We ran r²SCAN on MgSc3Ag2 (space group P4/mmm) and found that its density is 4.927 g/cm³, its mean distance to the nearest neighbour is 2.969 Å, its lattice constant a is 3.437 Å, its lattice constant c is 10.70 Å and its mean distance from the Ag site to its 14 nearest neighbours is 3.181 Å.

We ran HSE on MoWGe4 (space group Cmmm) (at 6 GPa) and found that its computed band gap is 0.00 eV.

We ran GGA-PBEsol on SrPtWO6 (space group P312) and found that its energy of formation is -1.93 eV per atom.

We ran r²SCAN on BaSr2In (space group I4/mmm) and found that its energy of formation is -0.29 eV per atom.

We ran LDA on ilmenite-type MgGeO3 and found that its volume is 9.5 Å³ per atom. Experiment gives it a volume of 9.67 Å³/atom (diffraction).

We ran r²SCAN on Ru3PtAl4 (space group Pmmm) and found that its lattice constant a is 3.038 Å, its lattice constant b is 4.199 Å, its lattice constant c is 8.421 Å, its density is 9.369 g/cm³ and its mean distance to the nearest neighbour is 2.559 Å.

We ran HSEsol on HfV2WN4 (space group Pmm2) and found that its density of states within about 0.2 eV of the Fermi level is 0.134 states/eV per atom.

When Mg3Ir2RhSn3 (space group P-62m) is calculated with LDA, the volume is 17.3 Å³ per atom.

When Be2Si2P3As (space group C2) is calculated with PET-OMat-S (machine-learned potential), the energy of formation is -0.35 eV per atom.

When BiInF6 (space group R-3) is calculated with GGA-PBEsol (remark: doubtful), the lowest optical phonon at the zone centre (negative if imaginary) is 70.59 cm⁻¹.

We ran HSE12s on GeSiC (space group P3m1) (at 12 GPa) and found that its computed band gap is 0.00 eV.

When TaAu2 (space group I4/mmm) is calculated with HSE, the computed band gap is 0.00 eV.

When CuAgZnSiSTe3 (space group P1) (-1.6% equibiaxial strain in (001)) is calculated with GGA-PBEsol, the energy relative to the unstrained cell is 2.495 meV/atom and the mean in-plane stress, positive in tension is -1.009 GPa.

When Ag4SiGeSe5S (space group Cm) is calculated with r²SCAN, the volume is 24.4 Å³ per atom.

When CaPbSe2 (space group Cmmm) is calculated with rev-vdW-DF2, the volume is 28.5 Å³ per atom.

We ran GGA-PBEsol on Cd3Be2S4Te (space group R3m) and found that its volume is 22.0 Å³ per atom.

We ran PET-OMat-S (machine-learned potential) on Hf3P4 (space group I-43d) and found that its energy of formation is -1.00 eV per atom.

We ran HSE on PtCoO2 (space group R-3m) (under biaxial strain of +3% in the (10-10) plane, other dimensions fixed) and found that its lowest optical phonon at the zone centre (negative if imaginary) is 162.6 cm⁻¹.

We ran GGA-PBEsol on Ba2CrNbS6 (space group Fm-3m) (remark: not the ground state) and found that its net moment is 0.28 μB per atom.

When LaCuC2 (space group Cmcm) is calculated with rMS-RPBEl, the density of states within about 0.2 eV of the Fermi level is 0.209 states/eV per atom.

When CaNi2P4 (space group I4/mmm) is calculated with vdW-DF3-opt1, the volume is 16.3 Å³ per atom.

We ran GGA-PBEsol on LuYO3 (space group P2_1/m) and found that its lowest optical phonon at the zone centre (negative if imaginary) is 105.9 cm⁻¹, its mean electronic relative permittivity is 3.851 and its long-wavelength refractive index (mean over directions) is 1.962.

We ran r²SCAN on ZnSiN2 (space group P3m1) ([11-20] axis strained uniaxially by +1.5%) and found that its volume is 10.6 Å³ per atom.

We ran Stillinger-Weber (force field) on Hg3ZnSTe3 (space group Amm2) and found that its elastic Debye temperature is 151.9 K.